Computed values

Q: What does GGA-PBEsol give for ThMn₂ (P6₃/mmc) (spins ferromagnetic)?
A: The unit-cell parameter a is 5.225 Å, the c-axis lattice parameter is 8.241 Å, the ρ is 11.65 g cm⁻³ and the mean NN distance is 2.673 Å.

Task: estimate the GGA-PBE result for KBiHf₂O₆ (Pmm2).
Answer: unit-cell parameter a 4.119 Å, unit-cell edge length b 8.343 Å, c-axis lattice parameter 4.183 Å, ρ 8.098 g cm⁻³ and mean NN distance 2.155 Å

As measured, NbBi2O6 (Pbca) has a = 5.426, b = 16.656, c = 5.428 Å (295 K, diffraction, on the paper's own axes).
Task: estimate the r²SCAN result for NbBi2O6 (Pbca).
Answer: unit-cell parameter a 5.398 Å, unit-cell edge length b 5.433 Å, c-axis lattice parameter 16.77 Å, ρ 8.198 g cm⁻³, mean NN distance 2.083 Å and smallest first-neighbour distance of bismuth 2.218 Å

Task: estimate the GGA-PBEsol result for GeSc₂Se₂Te₂ (I4̄m2).
Answer: unit-cell parameter a 5.598 Å, c-axis lattice parameter 11.43 Å, ρ 5.336 g cm⁻³, mean NN distance 2.771 Å, smallest first-neighbour distance of germanium 2.802 Å and maximum distance from Ge to its first-shell neighbors 2.895 Å

Task: estimate the GGA-PBEsol result for Co₅Ni (P2/m) (+0.75% biaxial strain in the (001) plane).
Answer: unit-cell parameter a 4.284 Å, unit-cell edge length b 2.460 Å, c-axis lattice parameter 5.971 Å, ρ 9.325 g cm⁻³, mean NN distance 2.437 Å and smallest first-neighbour distance of cobalt 2.431 Å

Q: What does PBE+D3(BJ) give for Bi₂Sb₂S₃Te₃ (C2/m)?
A: The unit-cell parameter a is 19.66 Å, the unit-cell edge length b is 4.124 Å, the c-axis lattice parameter is 7.168 Å, the ρ is 6.546 g cm⁻³, the mean NN distance is 2.831 Å and the angle β between the conventional lattice vectors a and c is 95.47 degrees.

In experiments on Nb2C (P-3m1), a = 3.128, c = 4.974 Å (Mo2C type, pseudohexagonal) and the density is 7.85 g/cm³ (Mo2C type, x-ray).
Task: estimate the GGA-PBEsol result for Nb₂C (P3̄m1).
Answer: unit-cell parameter a 3.108 Å, c-axis lattice parameter 4.945 Å, ρ 7.939 g cm⁻³ and mean NN distance 2.179 Å

Task: estimate the GGA-PBE result for Hf2TiVO8 (P2/m).
Answer: unit-cell parameter a 4.707 Å, unit-cell edge length b 3.123 Å, c-axis lattice parameter 9.416 Å, ρ 7.005 g cm⁻³, mean NN distance 1.984 Å and angle β between the conventional lattice vectors a and c 90.66 degrees

Task: estimate the GGA-PBE result for InAuNiSn (P3m1).
Answer: unit-cell parameter a 4.205 Å, c-axis lattice parameter 5.292 Å, ρ 10.02 g cm⁻³ and mean NN distance 2.657 Å

Task: estimate the GGA-PBE result for V₂NbMoO₈ (Cmmm) (+2% biaxial strain in the (100) plane).
Answer: unit-cell parameter a 6.589 Å, unit-cell edge length b 6.898 Å, ρ 5.154 g cm⁻³, mean NN distance 1.996 Å and strain perpendicular to the (100) plane -0.637 %

Task: estimate the PBE+U result for Rb₂CuV₂O₇ (Cc).
Answer: unit-cell parameter a 7.084 Å, unit-cell edge length b 14.65 Å, c-axis lattice parameter 10.06 Å and angle β between the conventional lattice vectors a and c 109.9 degrees

Experimentally, NaOH (Cmcm) has a = 3.404 Å (alpha, orthorhombic, 300 K, Cmcm setting, synchrotron powder X-ray diffraction, on the paper's own axes) and a density of 2.03 g/cm³.
Task: estimate the GGA-PBE result for orthorhombic NaOH.
Answer: unit-cell parameter a 3.436 Å, unit-cell edge length b 11.61 Å, c-axis lattice parameter 3.422 Å, ρ 1.947 g cm⁻³, mean NN distance 1.425 Å and smallest first-neighbour distance of sodium 2.335 Å

Q: What does PBE+U give for Ti₂VNb₆O₂₁ (Cm)?
A: The unit-cell parameter a is 20.67 Å, the unit-cell edge length b is 3.861 Å, the c-axis lattice parameter is 12.14 Å and the angle β between the conventional lattice vectors a and c is 120.5 degrees.

Experiment gives unstrained Ti2N (P42/mnm) a density of 4.91 g/cm³ (X-ray density). Experiment gives unstrained Ti2N (δ, I41/amd) a = 4.149, c = 8.786 Å.
Q: What does GGA-PBEsol give for δ′-Ti₂N (I4₁/amd) (+2% biaxial strain in the (001) plane)?
A: The unit-cell parameter a is 4.190 Å, the c-axis lattice parameter is 8.671 Å, the ρ is 4.788 g cm⁻³, the mean NN distance is 2.017 Å, the smallest first-neighbour distance of titanium is 2.017 Å and the maximum distance from Ti to its first-shell neighbors is 2.100 Å.

In experiments on unstrained TiH2 (tetragonal, I4/mmm), the density is 3.9 g/cm³. In experiments on unstrained TiH2 (ε, face-centred tetragonal, I4/mmm), a = 4.44 Å (face-centred tetragonal cell, cathodically formed hydride layer).
Q: What does r²SCAN give for epsilon-TiH₂ (I4/mmm) (-1.6% biaxial strain in the (001) plane)?
A: The unit-cell parameter a is 3.148 Å, the c-axis lattice parameter is 4.281 Å, the ρ is 3.905 g cm⁻³, the mean NN distance is 1.903 Å, the smallest first-neighbour distance of titanium is 1.903 Å and the maximum distance from Ti to its first-shell neighbors is 1.903 Å.

Q: What does PBE+U give for Rb₂EuIn₇ (Cmcm)?
A: The unit-cell parameter a is 5.160 Å, the unit-cell edge length b is 12.27 Å and the c-axis lattice parameter is 20.41 Å.

Q: What does PBE+D3(BJ) give for AlB₂As₃ (P3̄m1) (at 1.5 GPa)?
A: The unit-cell parameter a is 3.345 Å, the c-axis lattice parameter is 19.54 Å, the ρ is 4.793 g cm⁻³, the mean NN distance is 2.073 Å, the smallest first-neighbour distance of aluminum is 2.106 Å and the maximum distance from Al to its first-shell neighbors is 2.106 Å.

Q: What does GGA-PBE give for Ni₄SiGe₃ (Pm) (+0.5% uniaxial strain along [100])?
A: The unit-cell parameter a is 5.385 Å, the unit-cell edge length b is 3.427 Å, the c-axis lattice parameter is 5.800 Å, the ρ is 7.457 g cm⁻³, the mean NN distance is 2.341 Å and the smallest first-neighbour distance of germanium is 2.349 Å.

Q: What does GGA-PBE give for La₆Fe₆P₁₇ (I4̄3m)?
A: The unit-cell parameter a is 10.24 Å.

In the lab, Fe2SiO4 (Fd-3m) shows a = 8.234 Å (powder) and a density of 4.848 g/cm³ (γ, spinel type, X-ray density).
Task: estimate the GGA-PBE result for Fe₂SiO₄ spinel.
Answer: unit-cell parameter a 8.253 Å, ρ 4.816 g cm⁻³, mean NN distance 1.798 Å, smallest first-neighbour distance of silicon 1.662 Å and maximum distance from Si to its first-shell neighbors 1.662 Å

Task: estimate the GGA-PBE result for Li₂MnCoAs₂ (P4̄m2) (remark: doubtful).
Answer: unit-cell parameter a 3.816 Å, c-axis lattice parameter 6.255 Å, ρ 5.061 g cm⁻³, mean NN distance 2.502 Å, smallest first-neighbour distance of cobalt 2.409 Å and maximum distance from Co to its first-shell neighbors 2.835 Å

Task: estimate the GGA-PBEsol result for Sr₃HfTiO₇ (I4mm) (-0.75% uniaxial strain along [001]).
Answer: unit-cell parameter a 4.013 Å, c-axis lattice parameter 20.29 Å, ρ 6.110 g cm⁻³, mean NN distance 2.117 Å, smallest first-neighbour distance of oxygen 1.908 Å and maximum distance from O to its first-shell neighbors 2.078 Å

Q: What does GGA-PBEsol give for a sheet of MgCdCl4?
A: The unit-cell parameter a is 6.429 Å, the unit-cell edge length b is 7.457 Å, the mean NN distance is 2.530 Å, the thickness t measured between outermost atomic centres is 2.841 Å, the smallest first-neighbour distance of cadmium is 2.620 Å and the maximum distance from Cd to its first-shell neighbors is 2.626 Å.

Task: estimate the PBE+D3(BJ) result for ReSSe (P6₃mc).
Answer: unit-cell parameter a 3.134 Å, c-axis lattice parameter 12.60 Å, ρ 9.207 g cm⁻³ and mean NN distance 2.434 Å